Computed values

[vdW-DF-cx] Ba2CoAl (R3m, no. 160): volume = 32.1 Å³/atom
[r²SCAN] Y3AuAl3Ge2 (P-62m, no. 189): volume = 20.3 Å³/atom
[r2SCAN+rVV10] La2Pb2SO3Cl2 (Pm, no. 6): volume = 23.4 Å³/atom
[HSE] Ag4Zn2InGa (Cmmm, no. 65): volume = 17.4 Å³/atom
[HSE12] CaZnGa3 (I-4m2, no. 119): volume = 19.5 Å³/atom
[optB88-vdW] RbBrF (I4/mmm): volume = 26.5 Å³/atom
[HSE] NbRh (P4/mmm, no. 123): volume = 15.4 Å³/atom; vs expt.: volume = 15.38 Å³/atom (diffraction)
[HSE] NaGaAs (C2/m, no. 12), under biaxial strain of -1% in the (001) plane: volume = 23.2 Å³/atom